Simulation summary

| Crystal | Symmetry | Case | Method | Volume [Å³/atom] | experiment |
|---|---|---|---|---|---|
| ordered Hf$_{0.5}$Ti$_{0.5}$O$_2$ | C2/m | biaxially strained by -2.4% in the (001) plane | MACE-MPA-0 (machine-learned potential) | 13 | - |
| chromium iron carbide (Cr$_8$Fe$_{15}$C$_6$) | Fm$\bar{3}$m | - | DFT-PBE | 10 | - |
| fluorite-type cobalt disilicide | - | +2.4% uniaxial deformation along [111] | DFT-PBE | 13 | unstrained CoSi2 (Fm-3m): volume 12.87 Å³/atom (diffraction) |
| SrAl2TiO6 | Imm2 | -2% biaxial strain in the (010) plane | rigid-ion Morse (force field) | 10 | - |